{"formula": "YAsO3", "sg": "#160", "xc": "G0W0 with the Bethe-Salpeter equation (from r²SCAN)", "remark": "estimated for the indirect exciton, with the direct one at 5.77 eV", "calculated optical gap by G0W0 and the Bethe-Salpeter equation [eV]": 5.58}
{"formula": "TiLaKO4", "sg": "#129", "measured": "band gap 4.09 eV (powder)", "xc": "G0W0 with the Bethe-Salpeter equation (from r²SCAN)", "remark": "estimated for the indirect exciton, with the direct one at 4.28 eV", "calculated optical gap by G0W0 and the Bethe-Salpeter equation [eV]": 4.15}
{"formula": "ZrGe2O6", "sg": "P-31m", "xc": "G0W0 with the Bethe-Salpeter equation (from r²SCAN)", "remark": "estimated for the indirect exciton, with the direct one at 5.38 eV", "calculated optical gap by G0W0 and the Bethe-Salpeter equation [eV]": 5.16}
{"formula": "GaLi4F7", "sg": "#216", "xc": "G0W0 with the Bethe-Salpeter equation (from r²SCAN)", "calculated optical gap by G0W0 and the Bethe-Salpeter equation [eV]": 9.57, "energy of the lowest direct exciton by G0W0 and the Bethe-Salpeter equation [eV]": 9.57, "calculated binding energy of the exciton that the optical gap counts [eV]": 2.27}
{"formula": "Mo2AlLiO8", "sg": "#2", "xc": "G0W0 with the Bethe-Salpeter equation (from r²SCAN)", "calculated optical gap by G0W0 and the Bethe-Salpeter equation [eV]": 4.11, "energy of the lowest direct exciton by G0W0 and the Bethe-Salpeter equation [eV]": 4.14, "calculated binding energy of the exciton that the optical gap counts [eV]": 1.96}
{"formula": "Tl4Si5O12", "sg": "#15", "xc": "G0W0 with the Bethe-Salpeter equation (from r²SCAN)", "calculated optical gap by G0W0 and the Bethe-Salpeter equation [eV]": 4.66, "energy of the lowest direct exciton by G0W0 and the Bethe-Salpeter equation [eV]": 4.66, "calculated binding energy of the exciton that the optical gap counts [eV]": 0.75}
{"formula": "VNa3O4", "sg": "#31", "xc": "G0W0 with the Bethe-Salpeter equation (from r²SCAN)", "calculated optical gap by G0W0 and the Bethe-Salpeter equation [eV]": 3.95, "energy of the lowest direct exciton by G0W0 and the Bethe-Salpeter equation [eV]": 4.00, "calculated binding energy of the exciton that the optical gap counts [eV]": 3.09}
{"formula": "MgNaBO3", "sg": "#15", "xc": "G0W0 with the Bethe-Salpeter equation (from r²SCAN)", "calculated optical gap by G0W0 and the Bethe-Salpeter equation [eV]": 6.64, "energy of the lowest direct exciton by G0W0 and the Bethe-Salpeter equation [eV]": 6.64, "calculated binding energy of the exciton that the optical gap counts [eV]": 0.76}
{"formula": "sodalite-type Al6Ca4O13", "xc": "G0W0 with the Bethe-Salpeter equation (from r²SCAN)", "calculated optical gap by G0W0 and the Bethe-Salpeter equation [eV]": 5.67, "energy of the lowest direct exciton by G0W0 and the Bethe-Salpeter equation [eV]": 5.67, "calculated binding energy of the exciton that the optical gap counts [eV]": 1.08}
{"formula": "WZrO5", "sg": "#15", "xc": "G0W0 with the Bethe-Salpeter equation (from r²SCAN)", "calculated optical gap by G0W0 and the Bethe-Salpeter equation [eV]": 4.41, "energy of the lowest direct exciton by G0W0 and the Bethe-Salpeter equation [eV]": 4.44, "calculated binding energy of the exciton that the optical gap counts [eV]": 0.66}